La3ScSb5 (space group P63/mcm) was studied in r2SCAN+rVV10, where its net moment equals 0.00 μB/atom.

A (100) slab of niobium(IV) oxide (NbO₂) (space group P2₁/c, monoclinic) was studied in DFT-r2SCAN, where its surface energy equals 1.22 J/m2.

O vacancy in TiGeO4 (space group Cmcm) was studied in the study of a defect (r2SCAN, against HSE06's band edges, with one trapped carrier's self-interaction removed), where its defect's formation energy in mid-gap, under the growth that favours it equals -1.08 eV.

Within DFT-r2SCAN, FLaO₅Sc₂Sr (space group Cmc2₁, orthorhombic) is found to have a net moment of 0.00 μB/atom.

As₆S₅ (space group P1, triclinic) was studied in r2SCAN+rVV10, where its shear modulus equals 6 GPa and its Young's modulus equals 16 GPa.

Within DFT-r2SCAN, C₁₃Ti₃W₁₀ (space group R3̄m, rhombohedral) is found to have a volume of 10.3 Å³/atom.

Ca₇Ga₁₆PtS₁₆Se₁₆ (space group P2, monoclinic) was studied in r2SCANh, where its theoretical band gap equals 2.70 eV.

Ge₁₂Si₅ (space group Fd3̄m, cubic) was studied in DFT-HSE06, where its theoretical band gap equals 1.52 eV.

Within r2SCAN+rVV10, PtSbAs (space group Pbca) is found to have an energy of formation of -0.53 eV/atom.

Within DFT-HSE06, Ca₇Cu₈NiO₁₆ (space group Pmm2, orthorhombic) is found to have a volume of 11.7 Å³/atom.

Within r2SCAN0, cadmium dichloride (CdCl₂) (space group R3̄m, rhombohedral) is found to have an energy of formation of -1.42 eV/atom. Experimentally, CdCl2 (R-3m) has a formation enthalpy of -391 kJ/mol (298 K, thermochemical tables).

The (010) surface of Mg3In3Bi (space group Cmmm) was studied in r2SCAN+rVV10, where its surface energy equals 0.38 J/m2.